* tetragonal SnHfSr₂O₆ (space group I4/m), ε_biax = -3% in the (001) plane: PBEsol average volume per atom 13 Å³ per atom
* orthorhombic W₅Ti₂ (space group Fmmm), uniaxial strain ε = -1% along [100]: EAM (force field) E_strained − E_unstrained 1.482 meV per atom, tension-positive uniaxial stress -2.898 GPa
* triclinic NiFe₆O₈ (space group P1̄): PBE+U lattice parameter along the a axis 6.028 Å, b-axis length 6.046 Å, c 6.047 Å
* cubic TiSnPb₂O₆ (space group Fm3̄m): PBE ΔHf -1.8 eV/atom
* ReWNbS₆, 2D form: LDA valence band maximum below the vacuum level 6.0 eV
* Ti2Pt2GeSi (space group R3m): PBE ΔHf -0.9 eV/atom
* rhombohedral ZnMgGe₂O₆ (space group R3), ε_biax = -2% in the (0001) plane: PBEsol lattice parameter along the a axis 4.870 Å, c 14.02 Å, density 5.725 g/cm³, average nearest-neighbor distance ⟨dNN⟩ 1.884 Å, d_min(Zn–first shell) 1.974 Å, longest Zn–neighbour distance in the first coordination sphere 1.974 Å
* fluorite-type SrCl2 (space group Fm-3m): PW91 compression modulus 36 GPa [experiment: bulk modulus = 36.81 GPa (fluorite, 298 K, adiabatic, from single-crystal constants, Brillouin scattering elastic constants)]
* Bi₅SbSeTe₈, 2D form, in-plane εxx = εyy = -1%: HSE06@PBE calculated direct band gap 1.533 eV
* monoclinic Al₃BN₄ (space group Pm), under an applied pressure of 2 GPa: PET-OMat-S+D3(BJ) (machine-learned potential) average volume per atom 9 Å³ per atom
* BaSrNb2O6 (space group P4/mmm): MACE-MPA-0 (machine-learned potential) ΔHf -2.9 eV/atom
* orthorhombic Al₅GaAs₆ (space group Pmm2): r²SCAN direction-averaged hole mass mh (harmonic mean) 0.244 m_0
* Sb2Te3, sheet: LDA (remark: without LO-TO splitting) highest optical phonon frequency at Γ 179 cm⁻¹
* tetragonal TiZrSr₂O₆ (space group P4mm): PBEsol average volume per atom 13 Å³ per atom
* AuBe5-type Ni₅Zr (space group F4̄3m), ε_biax = -1.6% in the (111) plane: PBE lattice parameter along the a axis 6.662 Å, density 8.648 g/cm³, average nearest-neighbor distance ⟨dNN⟩ 2.463 Å, d_min(Ni–first shell) 2.316 Å, longest Ni–neighbour distance in the first coordination sphere 2.932 Å, strain perpendicular to the (111) plane 1.291 % [experiment: unstrained Ni5Zr (F-43m): a = 6.708 Å (powder, X-ray diffraction)]
* rhombohedral ZrHfSrBaO₆ (space group R3̄m), uniaxial strain ε = -2% along [11̄00]: PBEsol conduction-band effective mass 0.47 m_0
* cubic ZrSrO₃ (space group Pm3̄m), at the lattice parameters of SrTiO₃: PBEsol minimum optical phonon frequency ω_min at the Γ point (imaginary modes negative) -193.4 cm⁻¹
* trigonal TiHf₂O₆ (space group P3̄m1): PBE (remark: doubtful: it includes the strain energy of another functional's geometry) ΔHf -3.2 eV/atom
* ε-InSe: PBE+D3(BJ) ΔHf -0.5 eV/atom [experiment: InSe (phase not stated): formation enthalpy = -28.2 kcal/mol (298 K, combustion calorimetry)]
* tetragonal TiZrPb₂O₆ (space group P4mm): LDA density 8.195 g/cm³, average nearest-neighbor distance ⟨dNN⟩ 2.027 Å, lattice parameter along the a axis 5.593 Å, c 4.206 Å, minimum Pb–neighbor distance d_min 2.506 Å
* rhombohedral NbTaLi₂O₆ (space group R3̄): HSE06@PBE calculated bandgap 4.8 eV
* rhombohedral LuKS₂ (space group R3̄m), biaxially strained by +3% in the (101̄0) plane, cell otherwise fixed: r²SCAN calculated direct band gap 3.634 eV
* orthorhombic BiIn (space group Immm): r²SCAN N(E) within ~0.2 eV of EF 0.401 states/eV per atom, average Fermi velocity 12.47 10⁵ m/s
* WMo (space group Cmmm), +2% biaxial strain in the (010) plane: PBE N(E) within ~0.2 eV of EF 0.558 states/eV per atom, average Fermi velocity 7.508 10⁵ m/s, average in-plane normal stress (+ tensile, − compressive) 8.462 GPa
* trigonal AlPbGeH (space group P3m1), uniaxial strain ε = +1.5% along [0001]: PBEsol average volume per atom 18 Å³ per atom
* Sc2AgSnN4 (space group P-6m2): SCAN N(E) within ~0.2 eV of EF 0.270 states/eV per atom
* tetragonal ordered Ti₀.₅Zr₀.₅O₂ (space group P4̄m2): SevenNet-l3i5 (machine-learned potential) average volume per atom 11 Å³ per atom
* α-CsCl (space group Pm-3m), +1.5% biaxial strain in the (111) plane, other dimensions held: PBEsol calculated direct band gap 5.073 eV [experiment: unstrained CsCl (Pm-3m): band gap = 8.3 eV]
* rhombohedral Hf₂SrBaO₆ (space group R3m): HSE06 calculated direct band gap 5.233 eV
* trigonal PdTeSe (space group P3m1): rev-vdW-DF2 average volume per atom 22 Å³ per atom
* orthorhombic Mo₂TiZrSi₄ (space group Pmm2): PBE average volume per atom 16 Å³ per atom
* orthorhombic VZrP (space group Pnma): PBE lattice parameter along the a axis 6.637 Å, b-axis length 3.514 Å, c 7.907 Å [experiment: a = 6.602, b = 3.538, c = 7.908 Å (diffraction, on the paper's own axes)]